DFT results

Ag1 Mo1 in Cmmm, orthorhombic (under biaxial strain of +1.2% in the (010) plane) was studied in PBEsol, where its cell parameter a equals 3.741 Å, its b equals 3.696 Å, its c equals 4.568 Å, its ρ equals 10.72 g/cm3, its nearest-neighbor distance averaged over all atoms equals 2.630 Å and its min. Ag–1NN distance equals 2.630 Å.

Within PBEsol, Ge1 Hg1 Na2 O4 in Pmm2, orthorhombic (external pressure of 4.5 GPa) is found to have a cell parameter a of 2.936 Å, a b of 4.252 Å, a c of 7.353 Å, a ρ of 6.932 g/cm3, a nearest-neighbor distance averaged over all atoms of 2.075 Å and a min. Na–1NN distance of 2.139 Å.

Within PBE, Ag7CuNi4Sn4 in Pm (+2% biaxial strain in the (010) plane) is found to have a cell parameter a of 5.926 Å, a b of 4.353 Å, a c of 10.82 Å, a ρ of 9.209 g/cm3, a nearest-neighbor distance averaged over all atoms of 2.697 Å and a min. Ag–1NN distance of 2.715 Å.

Within PBEsol, Ni5 Pd2 in R-3m, rhombohedral (ferromagnetic order) is found to have a cell parameter a of 2.580 Å, a c of 42.93 Å, a ρ of 10.19 g/cm3 and a nearest-neighbor distance averaged over all atoms of 2.468 Å.

Cd2 S4 Se1 Zn3 in R3m, rhombohedral (external pressure of 0.5 GPa) was studied in r2SCAN, where its cell parameter a equals 3.965 Å, its c equals 49.15 Å, its ρ equals 4.677 g/cm3, its nearest-neighbor distance averaged over all atoms equals 2.401 Å, its min. Cd–1NN distance equals 2.497 Å and its longest Cd–X distance (X = first-shell neighbor) equals 2.530 Å.

Within PBE, Co1 Dy4 Rh6 Si6 in Im-3m, cubic is found to have a cell parameter a of 8.275 Å.

Within PBEsol, Au4InSb in F-43m (at 4 GPa) is found to have a cell parameter a of 7.771 Å, a ρ of 14.50 g/cm3, a nearest-neighbor distance averaged over all atoms of 2.906 Å, a min. Sb–1NN distance of 3.222 Å, a longest Sb–X distance (X = first-shell neighbor) of 3.365 Å and a volume change of -3.019 %.

N2 O1 Ti1 Zr1 in Cm, monoclinic (+0.8% strain applied along the [100] axis) was studied in PBEsol, where its cell parameter a equals 13.22 Å, its b equals 3.168 Å, its c equals 7.959 Å, its ρ equals 5.603 g/cm3, its nearest-neighbor distance averaged over all atoms equals 2.033 Å and its min. Zr–1NN distance equals 2.089 Å.

GeSb2SeTe3 in Imm2 (at 1 GPa) was studied in r2SCAN, where its cell parameter a equals 5.908 Å, its b equals 6.029 Å, its c equals 12.11 Å, its ρ equals 5.992 g/cm3, its nearest-neighbor distance averaged over all atoms equals 2.768 Å and its min. Se–1NN distance equals 2.433 Å.

Li5 Mn3 O10 Si2 in P1, triclinic was studied in PBE+U, where its cell parameter a equals 5.130 Å, its b equals 5.183 Å and its c equals 7.606 Å.

When Ag1 P1 S3 (C2/m) is measured, a = 11.21, b = 6.998 Å (X-ray diffraction, on the paper's own axes). Ag1 P1 S3 in C2/m, monoclinic was studied in PBE, where its cell parameter a equals 10.96 Å, its b equals 7.298 Å, its c equals 7.753 Å, its ρ equals 3.081 g/cm3, its nearest-neighbor distance averaged over all atoms equals 2.164 Å and its β (conventional cell) equals 125.2 degrees.

Within PBEsol, Al3 As3 In1 P1 in Pm, monoclinic (-2.4% strain applied along the [001] axis) is found to have a cell parameter a of 6.657 Å, a b of 4.077 Å, a c of 6.830 Å, a ρ of 4.045 g/cm3, a nearest-neighbor distance averaged over all atoms of 2.434 Å and a min. Al–1NN distance of 2.388 Å.